Simulation summary

HSEsol gives Ga₃AlAs₃Sb (space group Pmm2) a calculated minimum direct band gap of 1.091 eV.
HSE06@PBE gives Na₂TaNbO₆ (space group Pm) a calculated minimum direct band gap of 4.261 eV.
HSEsol gives ScIn₃O₆ (space group R3) a calculated minimum direct band gap of 3.451 eV.
PBE+D3 predicts that α-Li₃N (+1% (0001) biaxial strain) has a calculated minimum direct band gap of 1.330 eV.
PBEsol predicts that Sc4AlGaN6 (space group C2/m) (+2.4% biaxial strain in the (001) plane, other dimensions held) has a calculated minimum direct band gap of 1.471 eV.
r2SCAN predicts that Zn2SnSiO6 (space group R3) (+1% biaxial strain in the (11-20) plane) has a calculated minimum direct band gap of 2.676 eV.
PBE0@PBE predicts that delafossite AgInO₂ has a calculated minimum direct band gap of 3.272 eV. As measured, it has a smallest direct gap of 3.0 eV (3-layer polytype, powder, diffuse reflectance).
GW (G0W0@PBEsol) predicts that wurtzite BeTe (space group P63mc) has a calculated minimum direct band gap of 3.751 eV. Measurements on BeTe (F-43m) find a smallest direct gap of 4.2 eV.
GLLB-SC predicts that TeMoO₆ (space group P4/mbm) (at 15 GPa) has a calculated minimum direct band gap of 2.057 eV.
HSE06@PBE predicts that cubic Y2O3 (space group Ia-3) (-3% biaxial strain in the (001) plane) has a calculated minimum direct band gap of 5.846 eV. Experiment gives unstrained Y2O3 (Ia-3) a band gap of 5.6 eV (approximate value).
GLLB-SC predicts that W₂S₃Se (space group P2₁/m) has a calculated minimum direct band gap of 1.905 eV.
LDA predicts that GeSiC₂ (space group P3m1) (+2% (0001) biaxial strain, out-of-plane dimension fixed) has a calculated minimum direct band gap of 2.983 eV.